First-principles data

crystal, symmetry, system, experiment, functional, remark, theoretical bandgap energy [eV]
TiGeN2O, "Cc, No. 9", -, -, HSE06, -, 3.98
B2 MnPd(110) surface, "Pm-3m, No. 221", thickness t = 13.0 Å, "bulk MnPd (P4/mmm): band gap = 0 eV (metallic, no gap)", r2SCAN, not the ground state, 0.00
In5PAs4(11-20) surface, "R3m, No. 160", thickness t = 8.6 Å, -, PBEsol, -, 0.91
Ga3P2As, Imm2, "(010) surface, 11.8 Å film", -, PBE, -, 1.02
Al4P2AsSb, "Cm, No. 8", -, -, LAK, -, 1.40
VW2N3, Amm2, -, -, r2SCAN+SOC, -, 0.00
Pt4Bi5P3, "R3, No. 146", -, -, HSE06, -, 0.00
CuPt-ordered InAlP2(11-20) surface, "R3m, No. 160", thickness t = 4.0 Å, "Al0.5In0.5P (alloy, F-43m): smallest direct gap = 2.61 eV (film, 6e+17 carriers per cm³, p-type cladding layer in laser structure, photoreflectance)", HSE06, -, 2.81
BiSb3S3Te3, "Cm, No. 8", "2D form, 1 layer thick", -, HSE06@PBE, -, 1.13
Ti5MoN6(100) surface, "C2/m, No. 12", thickness t = 4.5 Å, -, PBEsol, -, 0.00
InP(110) surface, -, thickness t = 4.2 Å, "bulk InP (cubic, F-43m): band gap = 1.34 eV (293 K)", HSE06@PBE, -, 2.38
HfZr3O8, P1, -, -, r2SCAN+D3(BJ)-ATM, -, 4.45
Pd2LiBi(110) surface, "Fm-3m, No. 225", thickness t = 6.8 Å, -, PBE, -, 0.00
GaAlSb2, "R3m, No. 160", -, -, LDA, -, 0.32
Zn4S3Se(11-20) surface, "P3m1, No. 156", thickness t = 9.6 Å, -, r2SCAN, -, 2.87
InGaS2, "P-3m1, No. 164", "2D form, 2L", -, PBEsol+D3(BJ), -, 1.54
YBiSSe2, "R3m, No. 160", "2D form, 2L", -, HSE06@PBE, -, 1.12
cubic double perovskite Ba2YNbO6(110) surface, -, thickness t = 5.9 Å, "bulk Ba2YNbO6 (Fm-3m): band gap = 3.8 eV (powder, diffuse reflectance)", HSE06@PBE, -, 3.68
YCl, -, sheet, -, PBE, -, 0.00
NiTi2, Fm-3m, "(111) surface, 10.0 Å film", -, PBE, -, 0.00
Cd2V2O7, "C2/m, No. 12", -, -, B3LYP, -, 4.18
B2 MgAu, Pm-3m, "(110) surface, 14.0 Å film", -, PBEsol, -, 0.00
SnSiO4, "Pmmm, No. 47", -, -, HSE06@PBE, -, 3.73
zinc-blende TiC, F-43m, "(110) surface, 10.0 Å film", -, LDA, -, 0.20
hexagonal CsMgCl3(11-20) surface, "P63/mmc, No. 194", thickness t = 11.2 Å, bulk CsMgCl3 (P63/mmc): band gap = 8.5 eV, HSE06@PBE, -, 5.85
Al8As3PSb4, "I-4m2, No. 119", -, -, r2SCAN+D3(BJ), -, 1.01
WMoO6, Pm, "sheet, 2 layers", -, HSE06@PBE, -, 2.33
Ga2AlAsSb2(010) surface, "Imm2, No. 44", thickness t = 8.6 Å, -, PBE, -, 0.77
Be6TeSe5, "Cm, No. 8", -, -, HSE06@PBE, -, 3.05
K2O6BrCl, "R3m, No. 160", -, -, HSE06@PBE, -, 5.92
CdPdO2(110) surface, "Pmna, No. 53", thickness t = 5.3 Å, -, HSEsol, -, 2.10
rocksalt PbTe(110) surface, "Fm-3m, No. 225", thickness t = 18.6 Å, "bulk PbTe (cubic, Fm-3m): band gap = 0.31 eV (298 K)", HSE06@PBE, -, 1.23